DFT results

As measured, FeGe (cubic B20, P213) has a highest zone-centre phonon of 290 cm⁻¹ (single crystal, far-infrared reflectivity). DFT-HSE06 gives hexagonal FeGe (P6/mmm) (remark: without LO-TO splitting) a top optical phonon of 305 cm⁻¹.
PET-OMAD-S (machine-learned potential) gives AgCa$_{2}$Sn (Fm-3m) (remark: without LO-TO splitting) a top optical phonon of 183 cm⁻¹.